DFT results

PSSc2 in Pmmn, orthorhombic by HSEsol → calculated bandgap energy 0.00 eV
Ta3WS6Te2 in P1, neutral S vacancy (site 5 of 6), 24-atom cell, from the pure elements by r2SCAN+D3(BJ) (remark: doubtful: it includes the strain energy of another functional's geometry) → formation enthalpy 3.89 eV
cubic O2Zn, B at the Zn position, 1 of 8 replaced by HSE06 → calculated maximum gap around the Fermi energy 2.395 eV, calculated energy separation between the highest filled and lowest empty states 2.395 eV, cell spin magnetic moment 1 Bohr magnetons, highest spin moment of any atom 0.375 Bohr magnetons; vs lab value: O2Zn (Pa-3): band gap 4.6 eV (nanostructure, optical absorption)
(101)-oriented Mg4Sr surface in I4/m, tetragonal, 12.8 Å slab by PET-OMAD-S (machine-learned potential) → γ_surf 0.74 J/m²
CaMg2V2O8 in R3m by r2SCAN → onset of the high-absorption region (α ≥ 10/μm) 3.818 eV, reflectivity R(λ = 589 nm) 14.09 %, optical constant n at 589 nm 2.202, Im(ñ) at 589 nm 0.000, optical constant n at 193 nm 2.036, Im(ñ) at 193 nm 1.184
As2NbSi2Zr in P4mm, tetragonal, Hf substitutional on Zr (Hf_Zr), 1 of 4 replaced by r2SCAN+SOC (remark: doubtful: it includes the strain energy of another functional's geometry) → ΔE_sub 0.23 eV
Pd6TaTe in P4/mmm, tetragonal, neutral Te vacancy (V_Te), 32-site supercell, all Δμ = 0 relative to the elemental phases by PBEsol → formation enthalpy 1.48 eV
(11-20)-oriented LaNi2ScSi2 surface in P-3m1, trigonal, 4.1 Å slab by r2SCAN → γ_surf 1.51 J/m²
Al4SSe5 in Cm, monoclinic by PET-MAD-S 1.6 (machine-learned potential) → modulus of rigidity (Hill average) 21.93 GPa, aggregate Young's modulus Y (VRH) 53.89 GPa, max. Γ phonon freq. (computed cell) 486.7 cm⁻¹, ΔE_mix vs. Imm2 Al2S3 and Imm2 Al2Se3 0.972 meV atom⁻¹, Poisson's ratio (Hill) 0.229, speed of sound (longitudinal, polycrystalline) 4.175 km/s
GaO2V, film with its surfaces parallel to the (11-20) planes, slab thickness of about 8 Å, indexed in the ordered cell, Ga atoms nearest the surface replaced with Al by PBEsol → mean NN distance 1.957 Å, thickness between the outermost atoms 6.926 Å, substituent–host nearest-neighbor distance in the film 2.012 Å
(001)-oriented TiSi2-type Al2Ru surface, 8.8 Å slab by HSE06 (remark: doubtful: it includes the strain energy of another functional's geometry) → γ_surf 2.20 J/m²
(10-10)-oriented CrFe3Nb2 surface in P6_3/mmc, hexagonal, 4.2 Å slab by PBEsol+DMFT → largest long-lived d-shell local moment in the paramagnetic state 1.143 Bohr magnetons, largest equal-time local magnetic moment of any d shell 2.133 Bohr magnetons, ratio of the quasiparticle effective mass to the band mass 1.921